- dicalcium silicide (Ca₂Si) [Fm3̄m, No. 225]: GW (G₀W₀@PBE) calculated E_gap 1.15 eV; vs lab value: Ca2Si (Pnma): band gap = 0.9 eV (298 K)
- Al₂B₂N₃Sb [P3m1, No. 156]: PBE+D3(BJ) (remark: doubtful) formation energy from the elements -0.06 eV atom⁻¹
- WCrO₆ [Fm3̄m, No. 225]: CHGNet 0.3.0 (machine-learned potential) cell volume per atom 13.2 Å³/atom
- ordered Ge₀.₅Si₀.₅O₂ [Cmmm, No. 65], (001)-plane biaxial strain: +3%: rigid-ion Morse (force field) cell volume per atom 9.2 Å³/atom
- ZrGeSi₂O₈ [P3, No. 143]: r2SCAN cell volume per atom 18.7 Å³/atom
- In2ScAlN4 [P3m1]: PBE lowest ω_opt(Γ) (< 0 if imaginary) 71.34 cm^-1
- TaW2Mo [P2/m]: EAM (force field) cell volume per atom 16.3 Å³/atom
- GeSi₂N₄ [Imma, No. 74], +2.4% [100] uniaxial strain, lateral dimensions fixed: PBEsol axial stress under uniaxial loading (tensile positive) 13.67 GPa
- zirconium nitride (ZrN) [P6₃/mmc, No. 194], input structure in space group P3̄m1: PBEsol crystal density 7.455 g/cm3, average distance from each atom to its closest neighbor 2.273 Å, lattice parameter a 3.158 Å, unit-cell parameter c 5.429 Å, shortest Zr nearest-neighbor distance 2.273 Å; vs lab value: ZrN (fcc, Fm-3m): density = 7.09 g/cm³
- ZrPCl [P3m1], -2.4% biaxial strain in the (0001) plane: PBE+D3(BJ) lowest ω_opt(Γ) (< 0 if imaginary) 137.6 cm^-1
- Bi2Pd [I4/mmm], -2.4% biaxial strain in the (001) plane: PBE+D3(BJ) density of states within about 0.2 eV of the Fermi energy 0.398 states/eV per atom, average Fermi velocity 9.176 10⁵ m/s, elastic strain energy 8.313 meV per atom, average of the two in-plane principal stresses (tension taken as positive) -2.377 GPa
- NbSiC2 [P63mc]: PET-OMAD-S (machine-learned potential) (remark: without LO-TO splitting) highest optical phonon frequency at Γ 731 cm^-1
- rutile vanadium dioxide, under uniaxial strain of -1.5% in the [001] direction: PET-OMat-S (machine-learned potential) (remark: doubtful: it relaxed to a cell whose proportions differ from the given one's by over 8%) cell volume per atom 10.3 Å³/atom; vs lab value: unstrained VO2 (P42/mnm): volume = 9.77 Å³/atom (diffraction)
- AlPt [P2₁3, No. 198], constrained to the MgPt lattice: r2SCAN average distance from each atom to its closest neighbor 2.683 Å, ⟨dNN⟩ (Al site, 7-fold coordination) 2.696 Å
- HgPbO3 [R32], +1% biaxial strain in the (0001) plane: PBE (remark: doubtful) density of states within about 0.2 eV of the Fermi energy 0.143 states/eV per atom
- MgHfSi2O7 [C2]: r²SCAN+D3(BJ) hole conductivity effective mass (directional harmonic mean) 2.494 m_0
- ordered AlSe₀.₇₅S₀.₂₅ [P3m1, No. 156]: LDA cell volume per atom 23.4 Å³/atom
- Si₄Ge₃C [P4̄3m, No. 215], +3% biaxial strain parallel to (001), zero out-of-plane strain: GFN1-xTB (tight binding) density of states at the Fermi level 0.102 states/eV per atom, elastic strain energy 22.39 meV per atom, average of the two in-plane principal stresses (tension taken as positive) 5.705 GPa
- Pb₂HfZrO₆ [R3m, No. 160]: PBE0 (remark: doubtful: the step to a band edge, which was taken from another method's bands, may not hold here) calculated E_gap 5.14 eV
- ScY₂AlO₆ [P6̄m2, No. 187], constrained to the ScIn₂AlO₆ lattice: MACE-MPA-0+D3(BJ) (machine-learned potential) arithmetic mean of the Voigt and Reuss shear moduli 74.67 GPa, E_Hill 199.8 GPa, elastic stiffness coefficient c11 307.1 GPa, elastic stiffness coefficient c12 195.8 GPa, elastic stiffness coefficient c13 141.3 GPa, elastic stiffness coefficient c33 286.6 GPa
- Pb2MnVO6 [Pmm2]: PBEsol crystal density 8.615 g/cm3, average distance from each atom to its closest neighbor 1.975 Å, lattice parameter a 3.819 Å, lattice constant b 7.615 Å, unit-cell parameter c 4.085 Å, ⟨dNN⟩ (Mn site, 5-fold coordination) 1.943 Å
- strontium gallium tantalate (Sr₂GaTaO₆) [P4/mcc, No. 124]: HSE06 (remark: doubtful: it includes the strain energy of another functional's geometry) configurational energy (I4/m ordering taken as zero) 33.16 meV per atom
- PtCu2O4 [I41/a]: PBEsol cell volume per atom 10.6 Å³/atom
- RbAgCuBr4 [P42/mmc]: r2SCAN crystal density 3.912 g/cm3, average distance from each atom to its closest neighbor 2.625 Å, lattice parameter a 7.236 Å, unit-cell parameter c 9.349 Å
- zinc-blende ZnS [F-43m], -1% uniaxial strain along [111]: PBEsol low-frequency dielectric constant 8.9; vs lab value: unstrained ZnS (β, F-43m): static permittivity = 8.6 (300 K)
- ordered CdS₀.₅Se₀.₅ [R3̄m, No. 166]: LDA formation energy from the elements -0.57 eV atom⁻¹
- HfPtSe₄ [P2/m, No. 10]: GW (G₀W₀@PBE) calculated lowest direct bandgap 1.215 eV
- ordered Cd₀.₅Zn₀.₅O [Pmc2₁, No. 26]: HSEsol calculated E_gap 1.46 eV
- MnHg₂Ga₂ [Fmmm, No. 69]: vdW-DF-C09 (remark: not the ground state) net magnetic moment μ 0.20 μB per atom
- Pt2In3 [P-3m1]: PBE ρλ along the c-axis 27.08 10⁻¹⁶ Ω m²
- Co₂SnWO₇ [Cm, No. 8]: PBE (remark: doubtful: it includes the strain energy of another functional's geometry) formation energy from the elements -1.36 eV atom⁻¹
- Ti2NbN3 [P-3m1]: PET-OMat-S (machine-learned potential) lowest ω_opt(Γ) (< 0 if imaginary) 130.7 cm^-1